{"formula": "cubic MnSi", "sg": "Pm3̄m, #221", "xc": "PET-OMat-S (machine-learned potential)", "average volume per atom [Å^3/atom]": 11.0, "expt.": "MnSi (P213): volume = 11.82 Å³/atom (diffraction)"}
{"formula": "chalcopyrite CuInS2", "sg": "I-42d", "case": "+2% uniaxial strain along [100]", "xc": "PBEsol", "energy relative to the unstrained structure [meV atom⁻¹]": 1.098, "longitudinal stress in uniaxial tension (+) or compression (−) [GPa]": 0.915}
{"formula": "LaFe4Al8", "sg": "I4/mmm", "case": "-2.25% biaxial strain in the (001) plane", "xc": "PBEsol", "lattice parameter a [Å]": 8.555, "cell length c [Å]": 5.040, "calculated density [g cm⁻³]": 5.206, "⟨dNN⟩ [Å]": 2.561, "distance from lanthanum to the closest atom in its first coordination shell [Å]": 2.931, "longest La–neighbour distance in the first coordination sphere [Å]": 3.277, "expt.": "unstrained LaFe4Al8 (ThMn12 type, I4/mmm): a = 8.82 Å (X-ray diffraction)"}
{"formula": "CoIrNi4Zn2C2", "sg": "I4/mmm", "xc": "PBEsol", "compression modulus [GPa]": 236}
{"formula": "monoclinic AmI₂", "sg": "P2₁/c, #14", "xc": "PBEsol", "b-axis lattice constant [Å]": 8.058, "cell length c [Å]": 7.687, "calculated density [g cm⁻³]": 7.427, "⟨dNN⟩ [Å]": 3.197, "lattice angle β of the conventional cell [degrees]": 97.52, "expt.": "a = 7.677, b = 8.311, c = 7.925 Å (diffraction, on the paper's own axes), density = 6.6 g/cm³ (EuI2 type)"}
{"formula": "trigonal NbSn₂SSe₅", "sg": "P3m1, #156", "case": "at 1.5 GPa", "xc": "HSE06+D3(BJ)", "mean density of states in a window of roughly ±0.2 eV centred on EF [states/eV per atom]": 0.198}
{"formula": "tetragonal PoCl₂", "sg": "P4/mmm, #123", "case": "initial space group P4/mmm", "xc": "HISS", "average volume per atom [Å^3/atom]": 27.2, "expt.": "PoCl2 (Pmmm): volume = 23.77 Å³/atom (diffraction)"}
{"formula": "cubic Sn₇Te", "sg": "Fm3̄m, #225", "xc": "r2SCAN", "average volume per atom [Å^3/atom]": 27.9}
{"formula": "Mn5CoSi6", "sg": "Immm", "xc": "r2SCAN", "remark": "not the ground state", "magnetization M [μ_B/atom]": 0.88}
{"formula": "trigonal ordered GaSb₀.₅P₀.₅As", "sg": "P3m1, #156", "case": "in the unit cell of Ga₂AlPAs₂", "xc": "r2SCAN+D4", "mean density of states in a window of roughly ±0.4 eV centred on EF [states/eV per atom]": 0.218}
{"formula": "Nb2WCo4Ag", "sg": "Pmmm", "case": "+3% uniaxial strain along [100]", "xc": "r2SCAN", "mean density of states in a window of roughly ±0.2 eV centred on EF [states/eV per atom]": 0.841, "energy relative to the unstrained structure [meV atom⁻¹]": 5.833, "longitudinal stress in uniaxial tension (+) or compression (−) [GPa]": 4.952}
{"formula": "trigonal WTiS₂Se₂", "sg": "P3m1, #156", "xc": "r2SCAN+rVV10", "formation energy [eV/atom]": -0.96}
{"formula": "KAsSeTe", "sg": "R3m", "xc": "r2SCAN", "conduction-band effective mass [m0]": 0.15}
{"formula": "orthorhombic NiRuCu₃", "sg": "Imm2, #44", "xc": "SCAN+rVV10", "mean density of states in a window of roughly ±0.2 eV centred on EF [states/eV per atom]": 0.869}
{"formula": "MgHg4S5", "sg": "P63mc", "xc": "r2SCAN-L", "remark": "doubtful: it includes the strain energy of another functional's geometry", "relative energy taking the P3m1 atomic ordering with 20% unlike-species pairs as zero [meV atom⁻¹]": 0.542}
{"formula": "β-acetonitrile (C2H3N)", "sg": "Cmc21", "case": "at 2 GPa", "xc": "HSE06+D3", "lattice parameter a [Å]": 5.676, "b-axis lattice constant [Å]": 5.008, "cell length c [Å]": 7.422, "calculated density [g cm⁻³]": 1.292, "⟨dNN⟩ [Å]": 1.111, "distance from nitrogen to the closest atom in its first coordination shell [Å]": 1.154, "expt.": "C2H3N (Cmc21): a = 6.187, b = 5.282, c = 7.887 Å (206 K, diffraction, on the paper's own axes)"}
{"formula": "orthorhombic La₄AsPTe₂", "sg": "Pmm2, #25", "case": "-3% (001) biaxial strain", "xc": "EV93", "mean density of states in a window of roughly ±0.2 eV centred on EF [states/eV per atom]": 0.359}
{"formula": "tetragonal Ag₁₂CuIn₃", "sg": "P4/mmm, #123", "case": "+2.4% [110] uniaxial strain", "xc": "N12", "mean density of states in a window of roughly ±0.4 eV centred on EF [states/eV per atom]": 0.291}
{"formula": "hexagonal TiCuAu", "sg": "P6/mmm, #191", "xc": "PBEsol", "formation energy [eV/atom]": -0.20}
{"formula": "orthorhombic Ag₉Au", "sg": "Pmmm, #47", "xc": "GFN1-xTB (tight binding)", "average volume per atom [Å^3/atom]": 19.0}
{"formula": "cubic Y₂MnS₄", "sg": "Fd3̄m, #227", "xc": "PET-OMat-S (machine-learned potential)", "polycrystalline longitudinal sound velocity [km/s]": 5.252, "S-wave velocity of the polycrystalline material [km/s]": 2.629, "Debye temperature (elastic) [K]": 303.0}
{"formula": "monoclinic Ni₃Au₃Sn₂", "sg": "Pm, #6", "xc": "PET-OMat-S (machine-learned potential)", "average volume per atom [Å^3/atom]": 16.2}
{"formula": "trigonal RaBi₂O₆", "sg": "P3̄1m, #162", "xc": "LAK", "remark": "doubtful", "hole effective mass (harmonic mean over directions) [m0]": 1.940}
{"formula": "monoclinic ordered MgCu₂Si₀.₅Ge₀.₅S₃Se", "sg": "Cm, #8", "case": "at 20 GPa", "xc": "PBEsol", "hole effective mass (harmonic mean over directions) [m0]": 0.681}
{"formula": "orthorhombic CS₂", "sg": "Pnma, #62", "xc": "rVV10", "hole effective mass (harmonic mean over directions) [m0]": 1.521}
{"formula": "monoclinic MgCrF₅", "sg": "C2/c, #15", "case": "↑↑↓↓", "xc": "HSE06", "maximum site-projected spin moment [μB]": 2.851, "magnetic energy difference ΔE vs. the FM-start calculation [meV per Cr atom]": 0.143}
{"formula": "PbO2", "sg": "Pnma", "xc": "r2SCAN+D3(BJ)", "remark": "doubtful: the average over energy may be far from the value at the Fermi level itself, and can even change the other way", "mean density of states in a window of roughly ±0.4 eV centred on EF [states/eV per atom]": 0.534}
{"formula": "Cr5Ga2C3", "sg": "R-3m", "case": "at 4 GPa", "xc": "PBEsol", "mean density of states in a window of roughly ±0.2 eV centred on EF [states/eV per atom]": 0.957}
{"formula": "orthorhombic Sr₂Co₃O₅", "sg": "Cmmm, #65", "xc": "PET-OMat-S (machine-learned potential)", "average volume per atom [Å^3/atom]": 14.0}
{"formula": "orthorhombic C₃H₃BrO₂", "sg": "Cmc2₁, #36", "case": "at 1 GPa", "xc": "OFR2", "hole effective mass (harmonic mean over directions) [m0]": 5.070, "median optical transition energy [eV]": 8.239}
{"formula": "LaGaSn", "sg": "P6/mmm", "xc": "SevenNet-0 (machine-learned potential)", "remark": "without LO-TO splitting", "highest Γ-point phonon frequency [cm^-1]": 204}
{"formula": "1T-HfTe₂", "case": "+0.75% shear deformation between [11̄00] and [112̄0]", "xc": "rev-vdW-DF2", "calculated band gap [eV]": 0.00}